{"compound": "monoclinic rubidium gold silver telluride Rb2AuAgTe2", "space_group": "C2/m", "method": "PET-OMAD-S (machine-learned potential)", "incompressibility [GPa]": 13}
{"compound": "half-Heusler NiTiSi", "method": "PBEsol", "incompressibility [GPa]": 170}
{"compound": "AlAsSiS", "space_group": "P3m1", "method": "MACE-MPA-0+D3(BJ) (machine-learned potential)", "incompressibility [GPa]": 38}
{"compound": "CuAsS", "space_group": "Pmn21", "method": "PBEsol", "incompressibility [GPa]": 95}
{"compound": "orthorhombic intermetallic MoNbNi", "space_group": "Ima2", "method": "SevenNet-0 (machine-learned potential)", "incompressibility [GPa]": 230}
{"compound": "tetragonal intermetallic Zr4Cu", "space_group": "I4/mmm", "method": "PBEsol", "incompressibility [GPa]": 108}
{"compound": "tetragonal intermetallic NbV5Ir2", "space_group": "P-4m2", "method": "PET-MAD-S 1.6 (machine-learned potential)", "incompressibility [GPa]": 199}
{"compound": "Ca2Mn2Rh2AsP3", "space_group": "C2", "method": "PET-OMat-S (machine-learned potential)", "incompressibility [GPa]": 77}
{"compound": "Be2Sn2P3Sb", "space_group": "C2", "method": "PET-MAD-S 1.6 (machine-learned potential)", "incompressibility [GPa]": 68}
{"compound": "orthorhombic mercury tin selenide HgSnSe", "space_group": "Cmme", "method": "rVV10", "incompressibility [GPa]": 31}
{"compound": "orthorhombic intermetallic LaPdPt4", "space_group": "Cmmm", "method": "MACE-MPA-0 (machine-learned potential)", "incompressibility [GPa]": 165}
{"compound": "monoclinic Zn2GeSeS3", "space_group": "Cm", "method": "PET-MAD-S 1.6+D3(BJ) (machine-learned potential)", "incompressibility [GPa]": 47}
{"compound": "Zn2Cd2Se2TeS", "space_group": "P1", "method": "PET-OMat-S+D3(BJ) (machine-learned potential)", "incompressibility [GPa]": 54}
{"compound": "monoclinic rubidium thorium tin sulfide Rb2ThSnS4", "space_group": "P2/m", "method": "PBEsol", "incompressibility [GPa]": 40}
{"compound": "P2S3", "space_group": "Pnma", "method": "PET-OMat-S+D3(BJ) (machine-learned potential)", "incompressibility [GPa]": 23}
{"compound": "cubic intermetallic HfRuCoAl", "space_group": "F-43m", "method": "HSE06", "incompressibility [GPa]": 206}
{"compound": "RbLiBr2", "space_group": "Immm", "method": "PBEsol", "incompressibility [GPa]": 17}
{"compound": "tetragonal gallium indium arsenide Ga4InAs5", "space_group": "I-4m2", "method": "PBEsol", "incompressibility [GPa]": 66}
{"compound": "rhombohedral scandium lead titanium oxide Sc2PbTiO6", "space_group": "R3", "method": "MACE-MPA-0 (machine-learned potential)", "incompressibility [GPa]": 139}
{"compound": "RuIr7", "space_group": "Fm-3m", "method": "BEEF-vdW", "incompressibility [GPa]": 326}
{"compound": "monoclinic BiAg5Ba2Se3S3", "space_group": "Cm", "method": "PBEsol", "incompressibility [GPa]": 56}
{"compound": "tetragonal calcium aluminum antimonide CaAlSb", "space_group": "I4/mmm", "method": "PET-OMAD-S (machine-learned potential)", "incompressibility [GPa]": 46}
{"compound": "tetragonal lithium niobium oxide Li3NbO4", "space_group": "I-42m", "method": "HSE06", "incompressibility [GPa]": 64}
{"compound": "tetragonal intermetallic ZnNi2In", "space_group": "P4/mmm", "method": "PBEsol", "incompressibility [GPa]": 152}
{"compound": "monoclinic cesium potassium bismuth oxide CsKBi2O4", "space_group": "C2", "method": "MACE-MPA-0 (machine-learned potential)", "incompressibility [GPa]": 15}
{"compound": "orthorhombic intermetallic CoNi5", "space_group": "Cmmm", "method": "PET-OMat-S (machine-learned potential)", "incompressibility [GPa]": 197}
{"compound": "rhombohedral scandium aluminum oxide ScAlO3", "space_group": "R-3", "method": "PET-OMat-S (machine-learned potential)", "incompressibility [GPa]": 194, "lab value": "ScAlO3 (Pnma): bulk modulus 218 GPa (isothermal equation of state from diffraction to 5.2 GPa)"}
{"compound": "SrMg2P2", "space_group": "P-3m1", "method": "PET-OMAD-S (machine-learned potential)", "incompressibility [GPa]": 54}
{"compound": "trigonal chromium nickel selenide CrNiSe2", "space_group": "P-31m", "method": "PET-OMat-S (machine-learned potential)", "remark": "not the ground state", "incompressibility [GPa]": 85}
{"compound": "trigonal Zn4SSeTe2", "space_group": "P3m1", "method": "Stillinger-Weber (force field)", "incompressibility [GPa]": 86}
{"compound": "tetragonal intermetallic ZnInAl", "space_group": "P4/nmm", "method": "PET-OMAD-S (machine-learned potential)", "incompressibility [GPa]": 60}
{"compound": "Sr2Sn", "space_group": "Fm-3m", "method": "WC", "incompressibility [GPa]": 27}